DFT-PBEsol run on GdFe3(BO3)4 in R32 finished: lattice constant c = 7.545 Å [experiment: a = 9.52, c = 7.544 Å (297 K, diffraction)]